* RhGe [Pnma]: PET-OMat (a learned potential that was trained on PBE), at its own relaxed structure and not DFT's mean atomic volume 15.5 Å³ per atom [observed: volume = 15.01 Å³/atom (diffraction)]